Calculated properties

| Crystal | Space group | measured | Theory | Result |
|---|---|---|---|---|
| tetragonal SnGaCuSe$_{4}$ | I-4, No. 82 | SnGaCuSe4 (tetragonal): density = 5.49 g/cm³ (experimental) | r2SCAN | density 5.36 g/cm³; energy above competing phases 7 meV/atom; cohesive energy 3.38 eV/atom |
| trigonal In$_{3}$La$_{2}$Ca | P-3m1, No. 164 | - | anisotropic Eliashberg theory in r2SCAN | superconducting temperature by anisotropic Eliashberg theory in r2SCAN, with any correction for spin-orbit coupling 1.1 K |
| hexagonal Au$_{5}$Ba | P6/mmm, No. 191 | volume = 21.23 Å³/atom (diffraction) | r2SCAN+rVV10 | volume 21.8 Å³/atom |
| rock-salt YSe | - | - | r2SCAN | spread of the superconducting gap over the Fermi surface in r2SCAN, with any correction for spin-orbit coupling 68 %; London penetration depth without defects in r2SCAN, with any correction for spin-orbit coupling 43 nm; coherence length without defects in r2SCAN, with any correction for spin-orbit coupling 92 nm; product of λ and the phonons' mean square energy in r2SCAN, with any correction for spin-orbit coupling 137 meV²; logarithmic mean energy of the phonons that couple in r2SCAN, with any correction for spin-orbit coupling 10.0 meV; thermodynamic critical field at 0 K 63 mT |